Compound; Symmetry; System; Theory; Remark; Electron affinity [eV]; experiment
(110)-oriented zinc-blende Si0.5Ge0.5 surface; -; 7.9 Å thick hydrogen-passivated film; WC; -; 3.23; -
2H-WS2; P63/mmc; sheet, 1 layer; r²SCAN+D3(BJ); -; 3.93; WS2 (R3m): electron affinity 3.62 eV (film, 1 layer, inverse photoemission with UPS)
CdTeMoO6; P-421m; sheet, 2 layers; PBE0@PBE; -; 4.12; -
CsTlP2S6; Imm2; (100) surface, 10.6 Å film; PBEsol; -; 4.11; -
Mg3Zn2O5; C2/m; (100) surface, 17.3 Å film; LDA; -; 3.94; -
(100)-oriented HfSnO4 surface; P21/m, No. 11; 11.3 Å thick film; TPSS; -; 4.61; -
monoclinic gallium telluride; C2/m, No. 12; sheet, 1 layer thick; r²SCAN+D3(BJ); -; 3.42; -
(0001)-oriented lithium bismuthide surface; P63/mmc, No. 194; 12.7 Å thick film; PBEsol; -; 2.32; -
BC15; -; sheet, pair in the close arrangement; HSE06+D3(BJ); -; 4.97; -
SnZnTe2; R3m; sheet, 1 layer; LDA; doubtful; 4.06; -
(11-20)-oriented CdIn4As4S surface; R3m, No. 160; 4.3 Å thick film; PBE+D3(BJ); -; 3.66; -
rutile (titanium dioxide); -; (001) slab, 7.4 Å thick film; PBE; -; 4.18; TiO2 (rutile, P42/mnm): electron affinity 4 eV (single crystal, derived from Au barrier height, assuming effective mass 9 m0, Au Schottky barrier)